Calculated properties

formula, symmetry, functional, bulk elastic modulus [GPa], lab value
tetragonal Bi1 Se2 Tl1, "P4/mmm, tetragonal", r2SCAN+rVV10, 56, "Bi1 Se2 Tl1 (R-3m): bulk modulus = 35.1 GPa (powder, equation of state under pressure)"
AlSi3O3N3, Amm2, r²SCAN, 130, -
rhombohedral F6 Si1 Zn1, "R-3, rhombohedral", r²SCAN, 39, -
trigonal As2 Sc3 Te1, "P-3m1, trigonal", PBEsol, 84, -
Bi2CuI7, P1, r2SCAN+rVV10, 18, -
Dy2Au2In, P4/mbm, r²SCAN, 92, -
rhombohedral Bi2 Ca7 Ge2, "R-3m, rhombohedral", r²SCAN, 34, -
antifluorite Be2B, "Fm-3m, cubic", PBEsol, 149, "bulk modulus = 124 GPa (298 K, adiabatic)"
ScAlO3, Pnma, r²SCAN, 170, "ScAlO3 (GdFeO3-type perovskite, Pnma): bulk modulus = 218 GPa (isothermal, from high-pressure compression)"
orthorhombic Os1 Pt1 Sb2 Ta1 Y1, "Pmn21, orthorhombic", r²SCAN, 143, -
orthorhombic La2 Mg1 O4, "Pbcm, orthorhombic", r²SCAN, 117, -
hexagonal B6 Nb1 Ti2, "P6/mmm, hexagonal", r²SCAN, 272, -
InGe3Te, R-3m, r2SCAN+rVV10, 38, -
monoclinic Ge5 P6 Se18 Sr1, "Pc, monoclinic", r2SCAN+rVV10, 22, -
Sc4SbS3, P63/mmc, r²SCAN, 95, -
KNaMg2H2F4, Immm, r2SCAN+rVV10, 62, -